How well do first-principles methods describe CeRu2P2 (I4/mmm)?

### Lattice constant c
| source | value | notes |
|---|---|---|
| DFT-r2SCAN | 9.741 Å | calculated |
| DFT-PBEsol | 9.642 Å | calculated |
| expt. | 10.134 Å | - |

### Lattice constant a
| source | value | notes |
|---|---|---|
| DFT-r2SCAN | 4.054 Å | calculated |
| DFT-PBEsol | 4.023 Å | calculated |
| expt. | 4.042 Å | - |